First-principles data

HSE06 hybrid DFT predicts that Ga2SSe2 (space group Cc) has a computed smallest direct gap of 2.639 eV and a hole mass (harmonic mean over directions) of 0.541 m_e.
DFT (PBEsol) gives PbHg2ZnTe4 (space group I-4) a density of 6.924 g/cm³, a mean distance to the nearest neighbour of 2.753 Å, a lattice constant a of 6.541 Å, a lattice constant c of 13.27 Å and a mean distance from the Pb site to its 4 nearest neighbours of 3.090 Å.
r2SCAN meta-GGA predicts that K2NaZrOF5 (space group I4mm) has a hole mass (harmonic mean over directions) of 4.814 m_e.
DFT-LDA gives PdInF6 (space group C2/m) (remark: doubtful: the average over energy may be far from the value at the Fermi level itself, and can even change the other way) a density of states within about 0.2 eV of the Fermi level of 0.646 states/eV per atom.
DFT (PBEsol) gives PtTl2F6 (space group P-3m1) (+3% uniaxial strain along [1-100]) a reflectance at 589 nm of 13.68 %, a refractive index at 589 nm of 2.174, an extinction coefficient at 589 nm of 0.003 and a refractive index at 193 nm of 2.695.
HSE06 hybrid DFT predicts that MgCu2SiSSe3 (space group Cm) (-0.8% biaxial strain in the (001) plane) has a computed smallest direct gap of 2.244 eV, a hole mass (harmonic mean over directions) of 0.508 m_e, an energy relative to the unstrained cell of 0.687 meV/atom and a mean in-plane stress, positive in tension of -0.655 GPa.
r²SCAN+D3(BJ) gives triclinic tetrathiafulvalene (C6H4S4) (at 1.5 GPa) a longest distance from C to its first shell of neighbours of 1.351 Å and a change in volume of -8.974 %.
PET-OMat-S+D3(BJ) (machine-learned potential) gives Sr2TeI2 (space group P-3m1) a volume of 41.2 Å³ per atom.
r²SCAN+rVV10 gives PbHgS2 (space group P21/m) a mean distance from the Pb site to its 3 nearest neighbours of 2.861 Å.
DFT-LDA predicts that NiIrCu6 (space group P4/mmm) (+1% biaxial strain in the (001) plane) has a density of states within about 0.2 eV of the Fermi level of 0.694 states/eV per atom.
DFT (PBEsol) gives D024 HfPd3 a volume of 15.5 Å³ per atom. In the lab, it shows a volume of 15.57 Å³/atom (diffraction).
SevenNet-0 (machine-learned potential) gives gupeiite (triiron silicide) (-4.5% uniaxial strain along [111]) an energy relative to the unstrained cell of 22.50 meV/atom and a uniaxial stress, positive in tension of -15.86 GPa.
PET-OMAD-S (machine-learned potential) predicts that Y2WMoGe2C (space group Cm) (-1.5% uniaxial strain along [001]) has a volume of 17.6 Å³ per atom.
HSE06 hybrid DFT predicts that Fe5Pt4Ni (space group P4/mmm) (+1.5% uniaxial strain along [001], other dimensions held) has a net magnetic moment of 1.92 μB per atom.
HSE06+D3 predicts that CrO2Cl2 (space group P21) has a computed band gap of 3.69 eV.
HSE06 hybrid DFT predicts that PbRhF6 (space group R-3m) has a net magnetic moment of 0.12 μB per atom.
r2SCAN meta-GGA gives Co6NiTa2Si2 (space group P3m1) a formation energy of -0.11 eV per atom.
PET-OMat-S (machine-learned potential) predicts that MoVSi (space group Pnma) has a shear modulus (Hill average) of 111.0 GPa, a Young's modulus (Hill average) of 283.2 GPa, a Poisson's ratio (Hill average) of 0.275, a longitudinal speed of sound in a polycrystal of 7.166 km/s, a transverse speed of sound in a polycrystal of 3.992 km/s and an elastic Debye temperature of 550.4 K.
vdW-DF2 gives RuRh2Ga3 (space group P4/mmm) a density of states within about 0.2 eV of the Fermi level of 0.316 states/eV per atom.
r2SCAN meta-GGA predicts that HfTa2Mn3 (space group I4/mmm) (I4/mmm order with 56% unlike pairs) (remark: doubtful: it includes the strain energy of another functional's geometry) has a formation energy of -0.08 eV per atom.
PET-OMAD-S (machine-learned potential) gives ordered In0.25Al0.75As0.75P0.25 (space group Amm2) (+1.5% shear strain between [100] and [001]) an energy relative to the unstrained cell of 0.725 meV/atom and a shear stress of 0.649 GPa.
HSEsol predicts that K2ZrTaN6 (space group P4/mmm) (P4/mmm order with 33% unlike pairs) has a computed band gap of 0.00 eV.
SevenNet-l3i5 (machine-learned potential) predicts that hcp nickel (space group P63/mmc) has a lowest optical phonon at the zone centre (negative if imaginary) of 141.9 cm⁻¹.
HSE06 hybrid DFT gives NaBe2Zn2P3 (space group R3m) (R3m order with 67% unlike pairs) a volume of 16.8 Å³ per atom.